| Compound | Symmetry | Case | Functional | Remark | Result | experiment |
|---|---|---|---|---|---|---|
| cubic zirconium(IV) oxide | - | - | DFT-PBEsol | - | mean atomic volume 10.8 Å³ per atom | volume = 10.99 Å³/atom (diffraction) |
| Bi2AuAgBa2 | P-6m2, #187 | - | DFT-PBE | doubtful: it includes the strain energy of another functional's geometry | heat of formation -0.70 eV atom⁻¹ | - |
| ZnO | P63/mmc | - | HSE06@PBE | - | theoretical band gap 2.37 eV | ZnO (hexagonal): band gap = 3.2 eV (300 K, direct) |
| AuCoSnF7 | Cmcm | - | PBE+U | - | heat of formation -2.12 eV atom⁻¹ | - |
| BiCuTi | P63/mmc, #194 | - | DFT (LDA) | - | average DOS within approximately ±0.2 eV of the Fermi level 1.245 states/eV per atom; spin polarisation in the vicinity of the Fermi level 1.89 %; largest local magnetic moment (spin contribution) 0.366 Bohr magnetons | - |
| zinc silicon nitride (ZnSiN2) | R3m, #160 | P = 9 GPa | PBE+D3(BJ) | - | mean atomic volume 10.1 Å³ per atom | - |
| fcc cobalt metal | - | - | revPBE | - | elastic Debye temperature θ_D 489.9 K | Debye temperature = 410 K (cubic) |
| CSiO4 | P63 | - | HSE06@PBE | - | theoretical band gap 8.04 eV | - |
| RuZrN2 | R-3m, #166 | strained +2.4% in shear between [0001] and [1-100] | PET-OMat-S (machine-learned potential) | - | lowest optical-branch frequency at the BZ center (negative for an imaginary mode) 59.01 cm-1 | - |
| Ti3Ca2BaO9 | Cmmm, #65 | using the BaSr2Ti3O9 cell parameters | DFT-PBEsol | - | nearest-neighbor distance averaged over all atoms 2.103 Å; avg. NN distance at the Ca site (12 neighbors) 2.754 Å | - |
| gallium monotelluride (GaTe) | - | 2D slab, +1.6% in-plane biaxial strain | DFT-PBE | - | harmonic mean of the directional hole effective masses 1.535 m_e; elastic strain energy 3.515 meV/atom; average in-plane stress (tensile positive) 1.026 N/m | - |
| ordered TaW1.5Mo0.5N3 | Amm2, #38 | uniaxial strain ε = +3% along [010] | DFT-PBE | - | average DOS within approximately ±0.4 eV of the Fermi level 0.474 states/eV per atom; elastic strain energy 15.02 meV/atom; uniaxial stress σ (positive in tension) 14.98 GPa | - |
| ordered Ge0.75Si0.25C | P3m1, #156 | - | HSEsol | - | theoretical direct band gap 2.104 eV | - |
| ordered Sn0.5Ge0.5TiO4 | Pmmm, #47 | uniaxial strain ε = +1.6% along [001] | rigid-ion Morse (force field) | - | elastic strain energy 3.389 meV/atom; uniaxial stress σ (positive in tension) 6.309 GPa | - |
| pyrophanite (manganese metatitanate) | R-3, #148 | - | DFT-r2SCAN | - | largest local magnetic moment (spin contribution) 4.435 Bohr magnetons | ordered moment = 4.55 μB (I, for Mn, neutron diffraction) |
| perovskite caesium cadmium fluoride | - | - | BLYP | without LO-TO splitting | highest phonon wavenumber at q = 0 (without LO–TO splitting) 337 cm-1 | - |